DFT-LDA run on Mo4S3Se3Te2 (Pm) (remark: doubtful) finished: electron effective mass m* = 0.54 m0
DFT (PBE) run on NaBiO2 (P4mm), external pressure of 7.5 GPa finished: volume = 13.9 Å3/atom; vs measured: NaBiO2 (C2/c) at ambient pressure: volume = 15.60 Å³/atom (diffraction)
DFT (PBEsol) run on Pb3SnRu2O9 (P4/mmm), +1% biaxial strain in the (100) plane finished: net magnetic moment μ = 0.25 μB per atom
HSE06@PBE run on GaAlAsSb (P3m1), +1% (0001) biaxial strain finished: calculated minimum direct energy gap = 0.784 eV
MACE-MPA-0+D3(BJ) (machine-learned potential) run on beta-gallium(II) sulfide finished: wavenumber of the lowest-lying optical phonon at the Brillouin zone centre (negative if imaginary) = 24.69 1/cm
DFT (PBE) run on Ge2Sb2Te5 (Cm), -1% biaxial strain in the (001) plane finished: a = 13.53 angstrom, b-axis lattice constant = 6.057 angstrom, cell parameter along the c axis = 9.599 angstrom, density ρ = 5.984 g/cm3, mean nearest-neighbour (NN) spacing = 2.853 angstrom, minimum first-shell distance around Sb = 2.886 angstrom; vs measured: unstrained Ge2Sb2Te5 (trigonal, P-3m1): density = 6.441 g/cm³ (X-ray density)
PET-OMAD-S (machine-learned potential) run on Cs2PbSnI6 (P4/m), -3% (001) biaxial strain finished: strain energy per atom = 9.198 meV atom⁻¹, direction-averaged in-plane stress σ_ip (positive for tension) = -1.164 GPa
rVV10 run on SnGe3Se2Te2 (Pm) finished: wavenumber of the lowest-lying optical phonon at the Brillouin zone centre (negative if imaginary) = 16.45 1/cm